Simulation summary

formula  symmetry  case  lab value  theory  remark  result
orthorhombic AlAs<sub>3</sub>Ga<sub>2</sub>(010) surface  #44  6.1 Å thick layer  -  HSE06@PBE  -  VBM depth below vacuum 5.6 eV
zinc blende gallium(III) arsenide(110) surface  #216  6.0 Å thick layer  electron affinity = 4.07 eV (single crystal, (110) face, photoelectric threshold minus gap)  PBE+SOC  -  CBM depth below vacuum 4.6 eV
trigonal Al<sub>2</sub>GaLa<sub>3</sub>O<sub>9</sub>  #164  neutral vacant Al site (VAl), 45 atoms per supercell  -  WC  -  total magnetic moment per cell 3 μB; maximum spin magnetic moment on a single atom 0.380 μB
tetragonal ordered Si<sub>1.5</sub>Ge<sub>0.5</sub>C(100) surface  #119  8.2 Å thick layer  -  PBEsol  -  work function Φ 4.5 eV
GeS<sub>2</sub>Se<sub>2</sub>Sn  -  free-standing 2D crystal  -  PBE  -  calculated VBM–CBM gap 0.3 eV
Pb3CdTe4  C2/m  -  -  PBE  doubtful: the gap is so narrow that the bands may be inverted  hole eff. mass (directional harmonic avg.) 0.136 m₀
tetragonal ordered Mg<sub>2</sub>Si<sub>0.5</sub>Ge<sub>0.5</sub>(101) surface  #123  3.6 Å thick layer  -  HSE03  -  calculated VBM–CBM gap 1.1 eV
beta-NaFeO2-type lithium indium selenide(010) surface  -  4.3 Å thick layer  -  PBE0@PBE  -  CBM depth below vacuum 3.4 eV
trigonal Cd<sub>2</sub>IP  #156  -  -  r²SCAN  -  average volume per atom 32 Å^3/atom
monoclinic ordered WSe<sub>1.5</sub>Te<sub>0.5</sub>  #8  neutral W on the Te site (WTe), 24-atom supercell, referenced to the pure elements  -  MACE-MPA-0 (machine-learned potential)  doubtful: it includes the strain energy of another functional's geometry  defect formation energy 4.0 eV
hexagonal scandium monotelluride (ScTe)  #194  Cl at the Te position (ClTe) (site 1 of 2), 6.25% Cl doping  -  PBEsol  -  average DOS within approximately ±0.4 eV of the Fermi level 0.650 states/eV per atom
monoclinic SSe<sub>3</sub>SnTi  #6  free-standing 2D crystal, 2 ML  -  r²SCAN+D3(BJ)  doubtful  work function Φ 6.0 eV
monoclinic ordered Ga<sub>0.75</sub>Al<sub>0.25</sub>N  #8  -  Ga0.75Al0.25N (alloy, amorphous): optical gap = 4.1 eV (film, from transmission cutoff near 300 nm, UV-visible transmission)  HSE06  -  calculated largest gap near E<sub>F</sub> 3.736 eV; calculated energy separation between the highest filled and lowest empty states 3.736 eV
monoclinic MoS<sub>4</sub>Te<sub>4</sub>W<sub>3</sub>  #6  neutral vacant S site (VS) (site 1 of 4), 24-atom supercell, referenced to the pure elements  -  PBE+D3(BJ)  -  defect formation energy 2.7 eV
alpha-quartz silicon dioxide  #152  neutral vacant Si site (VSi), 27 atoms per supercell  undoped SiO2 (quartz, P3121): band gap = 9.0 eV (approximate)  HSE06@PBE  -  calculated largest gap near E<sub>F</sub> 3.976 eV; calculated energy separation between the highest filled and lowest empty states 0.981 eV; total magnetic moment per cell 4 μB; maximum spin magnetic moment on a single atom 0.584 μB
Na2Mn2CS  P4mm  -  -  PBEsol  -  cell length a 3.520 Å; lattice constant c 8.617 Å
GeSi5  Imm2  (100) surface, 5.8 Å film, hydrogen-capped  -  PBEsol  -  CBM depth below vacuum 3.4 eV
hexagonal hafnium mononitride (HfN)  #194  (10-10) slab, 10.8 Å thick layer  -  PBEsol  -  avg. NN distance r<sub>NN</sub> 2.207 Å; film thickness (nucleus to nucleus) 9.484 Å; shortest interatomic distance d<sub>min</sub> 2.162 Å
rhombohedral BInP<sub>2</sub>(11-20) surface  #160  7.3 Å thick layer  -  PBEsol  -  CBM depth below vacuum 4.5 eV
AlB<sub>3</sub>N<sub>4</sub>  -  free-standing 2D crystal  -  HSEsol  -  VBM depth below vacuum 6.5 eV
Ni2MnFe  P4/mmm  (110) surface, 7.4 Å film  -  PBE  -  maximum spin magnetic moment on a single atom 3.942 μB
zinc-blende InSb  F-43m  (110) surface, 11.5 Å film  electron affinity = 4.59 eV (single crystal, (110) face, photoelectric threshold minus gap)  r²SCAN  -  CBM depth below vacuum 3.9 eV
rhombohedral BGaSb<sub>2</sub>  #160  -  -  PBE  -  average DOS within approximately ±0.2 eV of the Fermi level 0.056 states/eV per atom
monoclinic Te<sub>8</sub>W<sub>3</sub>Zr  #6  -  -  r²SCAN+SOC  -  average DOS within approximately ±0.4 eV of the Fermi level 0.430 states/eV per atom
orthorhombic titanium monosilicide (TiSi)  #65  (100) slab, 5.5 Å thick layer  -  LDA  doubtful: it includes the strain energy of another functional's geometry  surface energy per unit area 2.0 J/m2
monoclinic AlAs<sub>2</sub>Ga<sub>2</sub>InSb<sub>2</sub>  #6  -  -  PBEsol  -  formation energy from the elements -0.2 eV atom⁻¹
rock salt barium monoxide(110) surface  #225  11.9 Å thick layer  BaO (Fm-3m): ionisation energy = 5 eV (photoemission threshold)  r²SCAN+D3(BJ)  -  VBM depth below vacuum 2.8 eV
orthorhombic PTO (PbTiO<sub>3</sub>)  #35  In at the Pb position (InPb), 16.7% In-doped, under +1% (110) epitaxial strain  -  PBE  -  total magnetic moment per cell 1.001 μB
orthorhombic Ag<sub>2</sub>GeS<sub>3</sub>  #36  -  volume = 22.06 Å³/atom (diffraction)  SevenNet-0 (machine-learned potential)  -  average volume per atom 23 Å^3/atom
ordered Mg<sub>0.5</sub>Zn<sub>0.5</sub>Se  -  (11-20) thin film, t ≈ 10 Å, outermost Se atoms replaced with O  -  revPBE+D3(BJ)  -  CBM depth below vacuum 3.4 eV
TiMoRe2  Fm-3m  (110) surface, 11.0 Å film  -  PBE  -  avg. NN distance r<sub>NN</sub> 2.640 Å; film thickness (nucleus to nucleus) 8.947 Å; shortest interatomic distance d<sub>min</sub> 2.591 Å
orthorhombic ordered CdSe<sub>0.5</sub>Te<sub>0.5</sub>  #31  -  -  LDA  -  calculated energy separation between the highest filled and lowest empty states 0.109 eV; calculated largest gap near E<sub>F</sub> 0.253 eV